Formula  Space group  System  observed  Method  Remark  Result
ordered Ga0.5Al1.5O3  R-3  ordered R-3 structure with 12% unlike-atom pairs  -  SevenNet-0+D3(BJ) (machine-learned potential)  -  ΔHf -2.83 eV per atom
10H-SiC  P3m1  -  volume = 10.34 Å³/atom (diffraction)  PET-MAD-S 1.6+D3(BJ) (machine-learned potential)  -  V/N 10.2 Å³/atom
NiCoSi2  Pmn2_1  (001) in-plane biaxial strain of +1%  -  PET-MAD-S 1.6 (machine-learned potential)  -  strain energy per atom 2.202 meV atom⁻¹; average in-plane stress (tensile positive) 2.983 GPa
Co6TaTi  P4/mmm  +3.6% uniaxial deformation along [100]  -  SevenNet-l3i5 (machine-learned potential)  -  V/N 12.0 Å³/atom
GaCuSSe  Cc  (100) in-plane biaxial strain of -2.4%  -  RPBE  -  electron effective mass m* 0.09 m_0
In2Ag9Au  Cmmm  -1.6% uniaxial deformation along [100]  -  r²SCAN  -  a 5.735 angstrom; unit-cell parameter b 17.72 angstrom; cell length c 4.235 angstrom; crystallographic density Dx 10.78 g/cm³; mean nearest-neighbour (NN) spacing 2.860 angstrom; shortest center-to-vertex distance in the In coordination polyhedron 2.868 angstrom
zinc-blende Sn0.5Si0.5  -  (111) in-plane biaxial strain of -4.5%  -  GGA-PBEsol  without LO-TO splitting  ω_max(Γ) 364 cm⁻¹
HfSnSi2O8  I-4m2  -  -  SevenNet-l3i5 (machine-learned potential)  -  lowest q = 0 optical phonon frequency ν_opt (minus sign if imaginary) 132.6 cm⁻¹
Al2O3  Pna21  -2.4% biaxial strain in the (010) plane  Al2O3 (Pna21): a = 4.834, b = 8.31, c = 8.935 Å (diffraction, on the paper's own axes); unstrained Al2O3 (κ, Pna21): density = 3.72 g/cm³  r²SCAN  -  a 4.718 angstrom; unit-cell parameter b 8.477 angstrom; cell length c 8.718 angstrom; crystallographic density Dx 3.885 g/cm³; mean nearest-neighbour (NN) spacing 1.784 angstrom; shortest center-to-vertex distance in the Al coordination polyhedron 1.728 angstrom
ordered Mg0.5Cd0.5SnO3  Pmn2_1  -  -  GGA-PBEsol  -  ΔHf -1.81 eV per atom
PtPd2NiSi4  Pm  -0.8% biaxial strain in the (001) plane  -  GGA-PBE  -  DOS near EF (about ±0.2 eV) 0.288 states/eV per atom; strain energy per atom 1.396 meV atom⁻¹; average in-plane stress (tensile positive) -1.917 GPa
In2Ca2O5  Ima2  -  -  HSE06  -  calculated direct gap Eg,dir 2.385 eV
RuCo2TiSi4  R-3m  on the lattice of RuCo2NiSi4  -  BLYP  -  DOS near EF (about ±0.2 eV) 0.651 states/eV per atom
SnPbSTe  Pmm2  -  -  LDA (VWN)  -  calculated electronic band gap 0.00 eV
Ni2PtFe  P4mm  -  -  MACE-MPA-0 (machine-learned potential)  -  Hill-averaged shear modulus GH 92.39 GPa; Hill Young's modulus EH 241.9 GPa; elastic constant C11 356.1 GPa; elastic constant C12 107.2 GPa; elastic constant C13 174.7 GPa; elastic constant C33 274.2 GPa
WTa2C3  Immm  -  -  MACE-MPA-0 (machine-learned potential)  -  ΔHf -0.37 eV per atom
Fe2Co3Ni3  P4mm  +1% uniaxial strain along [001]  -  GGA-PBEsol  -  a 3.474 angstrom; cell length c 7.030 angstrom; crystallographic density Dx 9.094 g/cm³; mean nearest-neighbour (NN) spacing 2.454 angstrom; shortest center-to-vertex distance in the Fe coordination polyhedron 2.450 angstrom; maximum first-shell bond length around iron 2.491 angstrom
ordered TiSe0.5S0.5  Pmc2_1  -  -  GGA-PBEsol  -  ΔHf -1.36 eV per atom
ZnSiO3 (zinc metasilicate)  Imm2  (010) in-plane biaxial strain of -2%  -  rigid-ion Morse (force field)  -  strain energy per atom 10.19 meV atom⁻¹; average in-plane stress (tensile positive) -9.344 GPa
AlAuO3  C2/c  -  -  GGA-PBEsol  -  ΔHf -1.43 eV per atom
LaNi3  R-3m  +1% biaxial strain in the (0001) plane  -  GGA-PBEsol  -  strain energy per atom 2.032 meV atom⁻¹; average in-plane stress (tensile positive) 2.189 GPa
Sc2InN3  P-3m1  -  -  WC  -  hole conductivity effective mass (directional harmonic mean) 0.405 m_0
MgCl2 (magnesium chloride)  -  freestanding sheet  -  PET-MAD-S 1.6 (machine-learned potential)  -  mean 2D Young's modulus 40.01 N/m
B2PN  P-4m2  -  -  HSE03  -  calculated electronic band gap 1.04 eV
Na6S5O  P31m  (0001) in-plane biaxial strain of -1%  -  GGA-PBEsol  -  lowest q = 0 optical phonon frequency ν_opt (minus sign if imaginary) 44.61 cm⁻¹
CsCl-type cesium iodide  Pm-3m  pressure: 2 GPa  -  PBEsol+D3(BJ)  doubtful  hole conductivity effective mass (directional harmonic mean) 0.649 m_0
Ta3C2  P6_3/mmc  -  -  PET-OMat-S (machine-learned potential)  without LO-TO splitting  ω_max(Γ) 657 cm⁻¹
AlNiCo  I4mm  -1.5% uniaxial deformation along [110]  -  SevenNet-l3i5 (machine-learned potential)  doubtful: it relaxed to a cell whose proportions differ from the given one's by over 8%  V/N 11.5 Å³/atom
AlB2Sb3  Cmcm  -  -  r2SCAN+rVV10  doubtful  DOS near EF (about ±0.4 eV) 0.263 states/eV per atom
Pb2Si  Imm2  -1.5% uniaxial strain along [100]  -  LAK  -  DOS near EF (about ±0.2 eV) 0.191 states/eV per atom; strain energy per atom 0.840 meV atom⁻¹; stress along the uniaxial loading direction (positive for tension) -0.425 GPa
MnZnTe2  Cm  -  -  PBE+U  -  V/N 31.5 Å³/atom
MnEuSi  Pnma  -  -  PBE+U  -  a 5.666 angstrom; unit-cell parameter b 4.128 angstrom; cell length c 11.76 angstrom